r²SCAN gives Rb2Cu2TiTe4 (space group C222, orthorhombic) an a of 6.145 angstrom, a b lattice parameter of 14.78 angstrom and a cell length c of 6.143 angstrom.
GGA-PBEsol predicts that a (010)-oriented slab of ScAsTe (~8 Å thick, indexed on the ordered crystal's axes) has an a of 7.144 angstrom, a b lattice parameter of 9.320 angstrom, an average distance from each atom to its closest neighbor of 2.674 angstrom and a geometric thickness (center to center of the outermost atoms) of 6.123 angstrom.
r²SCAN gives Ag3O4 (space group P21/c) an a of 3.601 angstrom, a b lattice parameter of 9.237 angstrom, a cell length c of 5.678 angstrom, a ρ of 7.040 g/cm³, an average distance from each atom to its closest neighbor of 2.036 angstrom and a lattice parameter β (conventional cell) of 104.5 °. As measured, it has a = 3.579, b = 9.208, c = 5.677 Å (X-ray diffraction, on the paper's own axes).
HSE gives TlNiGaF6 (space group P312, trigonal) an a of 5.261 angstrom, a cell length c of 6.181 angstrom, a ρ of 5.007 g/cm³, an average distance from each atom to its closest neighbor of 2.022 angstrom and a shortest interatomic contact of 1.906 angstrom.
r²SCAN predicts that In substituting for Ge (site 3 of 4) in Ge7Si3 (space group I-4m2) (1 in 21) has an a of 3.965 angstrom, a cell length c of 28.32 angstrom, an average bond length at the dopant site (4 nearest neighbors) of 2.573 angstrom and a relative change in volume per atom of 1.615 %.
r²SCAN gives the point defect Pt_Pd (site 1 of 3) in Sr2Pd4InAs3 (space group C222, orthorhombic) (on 1 of 12 sublattice sites) an a of 6.207 angstrom, a b lattice parameter of 6.207 angstrom, a cell length c of 10.69 angstrom, an average bond length at the dopant site (4 nearest neighbors) of 2.546 angstrom and a relative change in volume per atom of 0.040 %.
HSE gives Au substituting for Zn in Ag2ZnSiO4 (space group Pc) (1 in 4) an a of 5.612 angstrom, a b lattice parameter of 5.556 angstrom, a cell length c of 8.842 angstrom and a relative change in volume per atom of 1.911 %.
r²SCAN predicts that LiAgCl2 (space group I-42d, tetragonal) has an a of 5.793 angstrom and a cell length c of 11.07 angstrom.
GGA-PBEsol gives a (110)-oriented slab of Ti2NbSb (~10 Å thick, indexed on the ordered crystal's axes) an a of 4.875 angstrom, a b lattice parameter of 5.919 angstrom, an average distance from each atom to its closest neighbor of 2.740 angstrom and a geometric thickness (center to center of the outermost atoms) of 8.036 angstrom.
r²SCAN predicts that the point defect H_O (site 2 of 2) in ScInO3 (space group R3, rhombohedral) (on 1 of 24 sublattice sites) has an a of 5.464 angstrom, a cell length c of 14.93 angstrom, an average bond length at the dopant site (4 nearest neighbors) of 2.222 angstrom and a relative change in volume per atom of 0.003 %.
r²SCAN gives Sc3Pt2Ga3 (space group P-62m) an a of 7.072 angstrom, a cell length c of 3.363 angstrom, a ρ of 8.369 g/cm³, an average distance from each atom to its closest neighbor of 2.749 angstrom and a shortest interatomic contact of 2.724 angstrom.
r²SCAN predicts that an yttrium-on-radium substitution in RaSrHfSnO6 (space group F-43m) (1 out of 4) has an a of 8.271 angstrom, an average bond length at the dopant site (12 nearest neighbors) of 2.792 angstrom and a relative change in volume per atom of -0.416 %.